| Compound | Space group | System | experimental value | Theory | Remark | Result |
|---|---|---|---|---|---|---|
| cubic ScNbCo4 | F-43m, no. 216 | -1% biaxial strain in the (110) plane | - | DFT-PBEsol | without LO-TO splitting | top zone-centre optical mode 363 cm^-1 |
| ZrTi2Se6 | R-3 | +1.5% biaxial strain in the (0001) plane | - | GFN1-xTB (tight binding) | doubtful: it relaxed to a cell whose proportions differ from the given one's by over 8% | D(E) averaged from about 0.2 eV below to about 0.2 eV above EF 1.812 states/eV per atom; total energy per atom referenced to zero strain 3.334 meV atom⁻¹; mean in-plane stress σ∥ (positive = tensile) 1.395 GPa |
| BaIrNiAu | R3m | - | - | MACE-MPA-0 (machine-learned potential) | - | elastic stiffness coefficient c44 10.79 GPa; νH 0.330 |
| LaNiSb2 | P4/nmm | -0.5% biaxial strain in the (110) plane | - | DFT (LDA) | - | D(E) averaged from about 0.2 eV below to about 0.2 eV above EF 0.655 states/eV per atom |
| In2Te5 | C2/m | +2.25% uniaxial strain along [010] | unstrained In2Te5 (C2/c): volume = 35.19 Å³/atom (diffraction) | rVV10 | - | atomic volume 35.8 Å³/atom |
| HfMnCuRh | F-43m | on the lattice of HfMnIrRh | - | DFT-PBEsol | - | softest optical mode frequency at q = 0 (negative if unstable) 111.6 cm^-1 |
| L21 TiCu2Al | - | +1% biaxial strain in the (110) plane | unstrained TiCu2Al (Fm-3m): volume = 13.66 Å³/atom (diffraction) | DFT-r2SCAN | - | atomic volume 13.5 Å³/atom |
| cubic ZrRu2Si | Fm-3m, no. 225 | at 1.5 GPa | - | DFT-r2SCAN | - | computed minimum vertical band gap 0.508 eV |